Calculated properties

| formula | space group | case | functional | remark | result | experiment |
|---|---|---|---|---|---|---|
| Te | R-3 | - | CAM-B3LYP | - | calculated band-gap energy 3.5 eV | Te (P3221): band gap 0.33 eV |
| Ba2Ti3O8 | C2/m | - | r²SCAN | doubtful | m_e* 2.45 m₀ | - |
| MoTiReS6 | P3m1 | - | r2SCAN+D3(BJ) | - | density of electronic states g(E) within roughly 0.2 eV on either side of the Fermi level 0.357 states/eV per atom; largest local spin magnetic moment μ_spin 0.380 μ_B | - |
| Hg2Zn2S3Se | R3m | - | Stillinger-Weber (force field) | - | min. optical phonon freq. at Γ (imag. as negative) 43.72 cm^-1 | - |
| SnNiRhHf | F-43m | - | PBEsol | without LO-TO splitting | highest optical phonon frequency at Γ 172 cm^-1 | - |
| C3BrN | P21/m | - | HSE06+D3 | - | calculated band-gap energy 4.9 eV | - |
| Ta2MoCo | P4/mmm | - | r²SCAN | without LO-TO splitting | highest optical phonon frequency at Γ 259 cm^-1 | - |
| CdCaNaP | F-43m | - | PBEsol | - | ν_VRH 0.273; polycrystalline longitudinal sound velocity 4.252 km s⁻¹; transverse sound velocity v_t of the polycrystalline aggregate 2.376 km s⁻¹; Debye temperature from elastic constants 279.3 K | - |
| ordered Si0.5Ge0.5 | P4322 | -1.2% strain applied along the [001] axis | r²SCAN | - | unit cell dimension a 5.565 Å; lattice constant c 5.480 Å; calculated density 3.941 g/cc; mean nearest-neighbor separation 2.380 Å; min. Ge–1NN distance 2.397 Å; longest Ge–neighbour distance in the first coordination sphere 2.434 Å | - |
| ZnMg4S3Se2 | Cm | - | r²SCAN | - | calculated band-gap energy 3.2 eV | - |
| GaAuYHg | F-43m | in the MgYAuGa lattice | PBEsol | doubtful | average electron speed at the Fermi level 8.674 10⁵ m/s | - |
| Ga3InP3As | R3m | - | r²SCAN | - | heat of formation -0.4 eV per atom | - |
| ordered AlSb0.5As0.5 | P4/mmm | +1.2% strain applied along the [110] axis | r²SCAN | - | unit cell dimension a 3.930 Å; lattice constant c 5.474 Å; calculated density 4.922 g/cc; mean nearest-neighbor separation 2.737 Å; min. Al–1NN distance 2.737 Å; longest Al–neighbour distance in the first coordination sphere 2.801 Å | - |
| TaGe2 | P6422 | in the TaSi2 lattice | HSE06 | without LO-TO splitting | highest optical phonon frequency at Γ 300 cm^-1 | - |
| MoHfGe | Pnma | +1% strain applied along the [010] axis | HSE06 | - | volume 17 Å3/atom | - |
| LiSrSb | P-6m2 | in the SrLiBi lattice | r²SCAN | without LO-TO splitting | highest optical phonon frequency at Γ 352 cm^-1 | - |
| TiHf2S6 | C2/m | - | rVV10 | doubtful | min. optical phonon freq. at Γ (imag. as negative) -82.46 cm^-1 | - |
| SnCuBa | Imm2 | in the BaAgSn lattice | rev-vdW-DF2 | - | density of electronic states g(E) within roughly 0.2 eV on either side of the Fermi level 0.300 states/eV per atom | - |
| Pd3Ti2 | C2/m | - | PET-OMat-S (machine-learned potential) | - | heat of formation -0.6 eV per atom | - |
| RhNbZr2 | P4/mmm | - | MACE-MPA-0 (machine-learned potential) | - | min. optical phonon freq. at Γ (imag. as negative) 98.90 cm^-1 | - |
| KIBr2 | R-3m | - | AM05 | - | m_e* 0.91 m₀ | - |
| MgHfZrAg | P4mm | - | r2SCAN+SOC | - | heat of formation -0.1 eV per atom | - |
| PbHgCuAgSe4 | I-4 | - | PET-OMAD-S (machine-learned potential) | - | heat of formation -0.1 eV per atom | - |
| MgPb2SSe2 | Cmc21 | - | HISS | - | calculated E_g^dir 1.942 eV; hole effective mass (harmonic mean over directions) 0.286 m₀ | - |
| Ta2ZrC | Cmmm | - | PBEsol | - | min. optical phonon freq. at Γ (imag. as negative) 113.4 cm^-1 | - |
| cotunnite HfO2 | - | +2.4% (001) biaxial strain | evGW0@r2SCAN | - | calculated E_g^dir 5.034 eV | unstrained HfO2 (phase not stated): smallest direct gap 5.9 eV |
| NbTlNa2O4 | I-42m | -1% (001) biaxial strain | r²SCAN | - | unit cell dimension a 5.826 Å; lattice constant c 7.764 Å; calculated density 5.132 g/cc; mean nearest-neighbor separation 2.087 Å; min. Na–1NN distance 2.303 Å; longest Na–neighbour distance in the first coordination sphere 2.303 Å | - |
| SrPbF6 | R-3 | - | SevenNet-l3i5 (machine-learned potential) | - | volume 14 Å3/atom | SrPbF6 (P42/mmc): volume 15.20 Å³/atom (diffraction) |
| SnZrHfSe6 | P312 | biaxially strained by -1.5% in the (0001) plane, cell otherwise fixed | B1WC | - | calculated band-gap energy 0.7 eV | - |
| IrPt | Pmmn | - | r²SCAN | - | calculated density 21.72 g/cc; mean nearest-neighbor separation 2.690 Å; unit cell dimension a 2.760 Å; b lattice parameter 3.882 Å; lattice constant c 5.527 Å; mean Ir-site bond distance (CN = 12) 2.744 Å | - |
| wolframite-type InVO4 | P2/c | +1.5% biaxial strain in the (100) plane, other dimensions held | PBEsol | - | total (electronic + ionic) dielectric constant 34 | - |
| AlGaBAs3 | P3m1 | under 7.5 GPa | WC | - | volume 18 Å3/atom | - |